Simulation summary

With Boltzmann equation in the hybrid HSE06, we obtain for Sr3Ge2B6O16 (space group P-1) a proportion of lattice thermal conductivity due to interband phonon tunnelling at 300 K (Boltzmann transport, HSE06) of 11.96 %, a κL,max/κL,min at 300 K (HSE06, BTE) of 2.06, a smallest eigenvalue of κ_lat (HSE06, phonon BTE, T = 300 K) of 1.89 W/m·K, a mean relative phonon linewidth at 300 K (BTE, HSE06) of 1.76 % and a HSE06 lattice thermal conductivity κ_lat at 300 K, averaged over x, y and z of 3.06 W/m·K. With strained cells' levels (r2SCAN, without spin-orbit coupling), we obtain for β-sodium gallate a deformation potential constant E1 for electrons of 2.1 eV. Calculations on the (102) surface of Ga4GeSb2Se (space group I-42m) with r2SCAN+rVV10 yield a surface energy σ of 0.70 J/m². With r2SCANh, we obtain for CaSnO3 (space group R-3) a calculated energy gap of 4.72 eV. In the lab, it shows a band gap of 4.4 eV (powder, optical absorption).